Formula	Space group	Case	measured	Functional	Remark	Computed E_gap [eV]
PbSn3Te4	Pm-3m, no. 221	-	-	HSEsol	without spin-orbit coupling	0.11
Ca2Rh3Zn	R-3m, no. 166	-	-	DFT (r2SCAN)	-	0.00
chalcopyrite CuAlSe2	-	-	band gap = 2.65 eV (chalcopyrite, 110 K)	hybrid DFT (HSE06)	-	2.28
Zr2CuSb3	P-4m2, no. 115	-	-	DFT (PBEsol)	-	0.00
HgCd3Te4	I-42m	-	Cd0.75Hg0.25Te (alloy, F-43m): optical gap = 1.03 eV (film, electrodeposited, annealed at 300 C, optical absorption)	hybrid DFT (HSE06)	-	1.14
Zn3O(SO4)2	P21/m, no. 11	-	-	hybrid DFT (HSE06)	-	5.68
ZnIn2GeN4	I-42m, no. 121	-	-	hybrid DFT (HSE06)	-	1.54
Pt3S4	R-3m, no. 166	-	-	r2SCAN+rVV10	-	0.00
LiFe47Ge16	I4/mmm, no. 139	-	-	DFT (r2SCAN)	-	0.00
BaSbBr	P21/m, no. 11	-	-	hybrid DFT (HSE06)	-	0.00
Lu16Zr15TiO56	Cm	-	-	DFT (r2SCAN)	-	4.55
TaON	C2/m	-	band gap = 2.03 eV (powder, optical)	hybrid DFT (HSE06)	-	3.41
B2S2O9	C2	-	-	hybrid DFT (HSE06)	-	9.14
CuZn8Ta15N32	C2, no. 5	-	-	hybrid DFT (HSE06)	-	0.70
Hg7PtIn32Se24	P1, no. 1	-	-	hybrid DFT (HSE06)	-	0.00
AgMnBr4	P21/c, no. 14	-	-	hybrid DFT (HSE06)	-	0.76
Bi8Ga16WS31	P1	-	-	r2SCANh	-	1.41
Li2ZrTeO6	R3	-	band gap = 4.06 eV	an optimally tuned hybrid with spin-orbit coupling	-	5.78
Ba2Cu2HfS5	C2/m	-	-	r2SCANh	-	1.01
Cu2InBSe4	I-4	-	-	hybrid DFT (HSE06)	-	1.76
Ca2AlGe2	Immm	-	-	DFT (r2SCAN)	-	0.00
Li2NiO2	P-3m1	-	-	r2SCANh	-	4.59
Ba3TcO6	C2/m, no. 12	-	-	DFT (r2SCAN)	-	0.12
ordered Ge0.1875Si0.8125	P1, no. 1	start: r²SCAN	-	GW (G₀W₀@r2SCAN)	-	1.25